Computed values

Q: What does r2SCAN meta-GGA give for triclinic Hg4Mg2S2SeTe3 (P1)?
A: The volume is 30.2 Å³ per atom.

Task: estimate the r²SCAN+rVV10 result for a N_C center in simple hexagonal graphite (carbon) (sublattice concentration 1/36).
Answer: lattice constant a 2.453 Å, lattice constant c 3.461 Å, mean distance from the doped site to its 3 nearest neighbours 1.409 Å and change in volume per atom -1.371 %

Task: estimate the GAM result for Cl substituting for Se (site 3 of 3) in Sr4SSe3 (P2/c) (1 in 12).
Answer: calculated widest gap near the Fermi level 2.404 eV and calculated gap between filled and empty levels 0.000 eV

Q: What does r2SCAN meta-GGA give for the (11-20) surface of HfAuN (R-3m) (10.5 Å film)?
A: The ionization potential is 4.16 eV.

Q: What does DFT-LDA give for a Cu_Zn center (next to 3 Hf, 8 Ni and 3 Zn) in trigonal HfNi3Zn2 (P-3m1) (sublattice concentration 1/12)?
A: The density of states within about 0.4 eV of the Fermi level is 0.606 states/eV per atom.

Task: estimate the DFT (PBEsol) result for a V_Ga^{0} center (4-fold site) in tetragonal CuGa3La2Zn4 (P-4m2) (30 atoms per supercell, pure elements as reference).
Answer: defect formation energy 1.73 eV

Experimentally, ZnTiO3 (R-3) has a band gap of 3.1 eV.
Q: What does r2SCAN meta-GGA give for hexagonal zinc metatitanate?
A: The calculated widest gap near the Fermi level is 3.481 eV and the calculated gap between filled and empty levels is 3.481 eV.

Q: What does DFT-LDA give for Re substituting for Al (site 1 of 2) in CaAl2O4 (P21/m) (1 in 8) (remark: doubtful: it includes the strain energy of another functional's geometry)?
A: The substitution energy is 7.46 eV.

Task: estimate the r2SCAN meta-GGA result for tetragonal Ir2P2Y (P4/nmm).
Answer: volume 16.0 Å³ per atom

Q: What does PET-OMAD-S (machine-learned potential) give for the tetragonal Cu2Pt3W(110) surface (P4/mmm) (film thickness 7.8 Å)?
A: The surface energy is 2.36 J/m².

Task: estimate the r2SCAN meta-GGA result for an In_Si center in tetragonal Fe2GaSi (P4/mmm) (sublattice concentration 1/8) (remark: doubtful: the cells may be in different spin or electronic states, so their differences needn't come from the stated change).
Answer: lattice constant a 2.848 Å, lattice constant c 5.668 Å, mean distance from the doped site to its 8 nearest neighbours 2.547 Å and change in volume per atom 5.765 %

Task: estimate the HSE06 hybrid DFT result for an Ir_Ru center in tetragonal MoNb6Ru (I4/mmm) (sublattice concentration 1/4).
Answer: substitution energy -0.62 eV

Task: estimate the r²SCAN+SOC result for the tetragonal PdSb2Ti5(100) surface (I4/mcm) (film thickness 10.4 Å).
Answer: density of states within about 0.2 eV of the Fermi level 1.171 states/eV per atom

Task: estimate the PET-OMAD-S (machine-learned potential) result for tetragonal AgAu6In2 (P42/mnm) (remark: without LO-TO splitting).
Answer: top optical phonon 146 cm⁻¹

Task: estimate the HSE12s result for a V_Ba^{0} center in tetragonal Ba2Bi5Ga (I4mm) (32-atom simulation cell).
Answer: density of states within about 0.4 eV of the Fermi level 0.456 states/eV per atom

Task: estimate the r2SCAN meta-GGA result for orthorhombic Al4Co2Ru3Ta (Amm2).
Answer: lowest optical phonon at the zone centre (negative if imaginary) 95.81 cm⁻¹

Q: What does DFT (PBEsol) give for tetragonal Al4CuTi5 (P4/mmm)?
A: The volume is 15.3 Å³ per atom.

Task: estimate the SCAN+rVV10 result for a Pd_i^{0} center in hexagonal PPdSr (P-6m2) (24-atom simulation cell) (remark: doubtful).
Answer: density of states within about 0.4 eV of the Fermi level 0.397 states/eV per atom

Task: estimate the DFT (PBEsol) result for the tetragonal AgS8V4(001) surface (I-4m2) (film thickness 14.4 Å).
Answer: work function 5.44 eV

Experimentally, BCuS2 (I-42d) has an optical gap of 3.61 eV (at an unstated temperature, by diffuse reflectance, on a powder).
Task: estimate the HSE06 hybrid DFT result for an O_S center in tetragonal BCuS2 (I-42d) (sublattice concentration 1/16).
Answer: calculated widest gap near the Fermi level 2.837 eV and calculated gap between filled and empty levels 2.837 eV

Q: What does DFT-LDA give for the (110) surface plane of monoclinic barium divanadate (Ba2V2O7) (C2/m) (film thickness 18.5 Å)?
A: The ionization potential is 5.94 eV.

Task: estimate the r2SCAN meta-GGA result for Ag substituting for Co in D019 MoCo3 (P63/mmc) (1 in 18).
Answer: substitution energy 1.90 eV

Q: What does TASK give for an As_Al^{0} center (site 3 of 6) in rhombohedral Al6As3InP4 (R3m) (42-atom simulation cell)?
A: The calculated widest gap near the Fermi level is 0.923 eV and the calculated gap between filled and empty levels is 0.923 eV.

Q: What does r2SCAN meta-GGA give for a Sb_S center in 2H-tantalum disulphide (sublattice concentration 1/16) (remark: doubtful: it includes the strain energy of another functional's geometry)?
A: The substitution energy is 2.65 eV.

Task: estimate the sX-LDA result for monoclinic ordered PbS0.625Se0.375 (P2/m).
Answer: calculated widest gap near the Fermi level 0.484 eV and calculated gap between filled and empty levels 0.484 eV

Task: estimate the r2SCAN meta-GGA result for a thin (111)-oriented layer of EuPd3 (thickness ≈ 7 Å).
Answer: work function 3.72 eV

Task: estimate the N12 result for tetragonal Ba4ClSbTe2 (I4/mmm) (remark: doubtful).
Answer: mean electronic relative permittivity 6.680 and long-wavelength refractive index (mean over directions) 2.585

Task: estimate the rVV10 result for a V_Y^{0} center in rhombohedral CI2Y2 (R-3m) (35-atom simulation cell) (remark: doubtful: the moment doesn't fit the electron count, so bands are partly filled on this k-mesh).
Answer: calculated widest gap near the Fermi level 0.603 eV and calculated gap between filled and empty levels 0.000 eV

Q: What does DFT (PBEsol) give for a Sc_Zr center (4-fold site) in tetragonal AlNi4Zr5 (P4/m) (sublattice concentration 1/15)?
A: The density of states within about 0.4 eV of the Fermi level is 0.789 states/eV per atom.

Task: estimate the rVV10 result for monoclinic rhodium bromide (RhBr3) (C2/m).
Answer: mean electron mass 0.94 electron masses

Q: What does HSE12 give for the (001) surface of α-TeVO4 (P21/c) (6.0 Å film)?
A: The net moment is 0.17 μB per atom.

Q: What does optB88-vdW give for a Zr_Sr center in tetragonal PdSn3Sr (I4mm) (sublattice concentration 1/5)?
A: The density of states within about 0.4 eV of the Fermi level is 0.400 states/eV per atom.